Computed values

LiGdSi2N4 in Pca21, #29 by DFT (r2SCAN) -> formation energy from the elements -1.4 eV/atom
NaSc8HfW3C9F6 in Cm, #8 by DFT (r2SCAN) -> mass density 6.19 g/cm3, cohesion energy 6.59 eV/atom, D(EF) 0.175 per eV per atom
Ca4Sb3 in I-43d, #220 by DFT (r2SCAN) -> mass density 4.11 g/cm3, decomposition energy ΔEd (compound minus competing phases) 28 meV/atom, cohesion energy 3.46 eV/atom, D(EF) 0.75 per eV per atom
NiIr2Zn2Ge2 in P4/mmm, #123 by DFT (r2SCAN) -> mean atomic volume 14 A^3/atom
MgZnGaSbN4 in Pc, #7 by r²SCAN+rVV10 -> formation energy from the elements -0.4 eV/atom
Zr3Nb2Ga3 in P63/mcm by DFT (r2SCAN) -> rigidity modulus 81 GPa, E 203 GPa
WNiPt(010) in Ama2, #40, spin-unpolarized by DFT (r2SCAN) -> γ_surf 2.4 J/m2
TiNi15Cu14H16(001) in P1, #1 by DFT (r2SCAN) (remark: on the TiNi4H5 side of (001), nearest to Ni) -> dissociative adsorption barrier of gas-phase H2 (r2SCAN) 0.11 eV
ordered MnCoNiSn0.5Ge0.5(01-18) in R-3m, #166 by DFT (r2SCAN) -> work function φ 4.5 eV
TiRu8Si7(110) in Pm-3m, #221, slab: large by DFT (r2SCAN) -> Ead of C using r²SCAN 2.10 eV, Ead of O using r²SCAN -0.98 eV, carbon adsorption energy minus oxygen adsorption energy with the r2SCAN meta-GGA functional 3.08 eV
MgScVO4(110) in P4122, #91 by RPBE -> RPBE adsorption energy of N 0.52 eV
CrSn2O4(PO4)2 in P-1, (101) surface by HSE06, as a correction to r²SCAN+rVV10 -> ionisation energy calculated with HSE06 9.91 eV, E_vac − EC (HSE06) 6.30 eV
YCuTe2(0001) in P-3m1, #164 by r²SCAN+rVV10 -> IP 5.7 eV
V7SiO20 in P-1, #2 by r²SCAN+U -> total magnetic moment per atom 0.0 μ_B/atom
KBa6TaSi6F42 in R-3, #148 by DFT (r2SCAN) -> bulk elastic modulus 42 GPa
Pt2Al(013) in Pnma, #62 by RPBE -> RPBE adsorption energy of C 2.87 eV, CH3 adsorption energy (RPBE) 0.76 eV, ΔE(*C) − ΔE(*CH3) (GGA-RPBE) 2.10 eV
Nb3GaSi5 in P3121, #152 by DFT (r2SCAN) -> formation energy from the elements -0.5 eV/atom
HfTa3Co2(110) in Fmm2, #42, spin-unpolarized by DFT (r2SCAN) -> work function φ 4.2 eV
CuMg2O3 in P21/c, #14 by r²SCAN+U+rVV10 -> bulk elastic modulus 168 GPa
KNaUSiO6 in P42/m, #84 by hybrid DFT (HSE06) -> calculated minimum direct band gap 4.06 eV
CaCuGe2O6 in C2/c, #15 by r²SCAN+U+rVV10 -> mean atomic volume 12 A^3/atom; vs experiment: CaCuGe2O6 (P21/c): volume = 11.74 Å³/atom (250 K, diffraction)
AgMgBeAlSe4 in I-4, #82 by r²SCAN+rVV10 -> mean atomic volume 23 A^3/atom
TaPd2 in I4/mmm by DFT (r2SCAN) -> calculated band-gap energy 0.0 eV
CeGeAsO6 in P312, #149 by hybrid DFT (HSE06) -> calculated band-gap energy 3.7 eV